Q: What does HSE06 give for a (100)-oriented Si3Ge2Sn surface (Imm2) (4.1 Å thick hydrogen-passivated film)?
A: The theoretical band gap is 2.30 eV.

Q: What does PET-OMAD-S (machine-learned potential) give for Cu2O (Pn-3m)?
A: The volume per atom is 12.6 Å³/atom.
Experiment gives it a volume of 12.96 Å³/atom (diffraction).

Task: estimate the PBEsol result for inverse perovskite lithium strontium hydride (Pm-3m).
Answer: theoretical widest band gap in the vicinity of the Fermi level 1.623 eV and theoretical energy gap between occupied and unoccupied states 1.623 eV

Q: What does HSE06@PBE give for a (001)-oriented B1 common salt surface (t_film = 8.4 Å)?
A: The CBM depth below vacuum is 1.38 eV.
When NaCl (Fm-3m) is measured, the electron affinity is 0.5 eV (single crystal, from Ag vacuum threshold minus Ag contact barrier, internal photoemission threshold).

Task: estimate the WC result for the neutral yttrium vacancy (VY) in yttrium indate (R32) (cell size N_atoms = 30).
Answer: total spin magnetic moment of the cell 3 μ_B and highest spin magnetic moment among all atomic sites 0.709 μ_B

Task: estimate the revPBE result for a (010)-oriented Na3PN2O6 surface (Imm2) (t_film = 10.5 Å) (remark: doubtful: it includes the strain energy of another functional's geometry).
Answer: γ_surf 0.17 J/m^2

Q: What does rev-vdW-DF2 give for Sc2Ge2Se2S3 (P3m1)?
A: The density is 4.155 g/cm3, the nearest-neighbor distance averaged over all atoms is 2.643 Å, the a is 3.821 Å, the lattice parameter c is 15.46 Å, the mean nearest-neighbour (NN) distance of selenium for a coordination number of 3 is 2.697 Å and the mean nearest-neighbour (NN) distance of sulfur for a coordination number of 3 is 2.637 Å.

Q: What does PBEsol give for YScAlN3 (P3m1)?
A: The compression modulus is 203 GPa.

Q: What does AM05 give for a neutral Si-on-Mo antisite in MoSi2 (Fmmm) (under +0.75% of biaxial strain in the (110) plane, 27-atom cell)?
A: The electronic density of states near the Fermi level (within about 0.4 eV) is 0.267 states/eV per atom.

Q: What does LDA give for the neutral tungsten vacancy (VW) (next to 1 Ge and 9 Si) in W3GeSi5 (Fmm2) (relative to the pure elements, supercell of 27 atoms) (remark: doubtful: it includes the strain energy of another functional's geometry)?
A: The ΔE_f is 3.32 eV.

Q: What does r2SCAN+D4 give for a (010)-oriented monoclinic disilver telluride surface (t_film = 4.4 Å)?
A: The theoretical band gap is 0.50 eV.
When bulk Ag2Te (P21/c) is measured, the band gap is 0.06 eV (bulk).

Q: What does PBE give for a (100)-oriented MnVO4 surface (Cmmm) (t_film = 9.5 Å)?
A: The net magnetization is 0.67 Bohr magnetons per atom.

Q: What does rigid-ion Morse (force field) give for a (110)-oriented ordered Mg0.8Zn0.2O surface (I4/mmm) (t_film = 4.2 Å)?
A: The γ_surf is 1.07 J/m^2.

Task: estimate the PBEsol result for the (110) surface of rock-salt KCl (Fm-3m) (8.8 Å film).
Answer: γ_surf 0.27 J/m^2
Experiment gives KCl (Fm-3m) a mean surface energy of 0.11 J/m² (298 K).

Task: estimate the PET-OMat-S (machine-learned potential) result for CoCuSn2 (P-3m1).
Answer: volume per atom 18.1 Å³/atom

Task: estimate the PBEsol result for a (100)-oriented W2MoSi6 surface (C2/m) (t_film = 17.6 Å).
Answer: work function φ 4.82 eV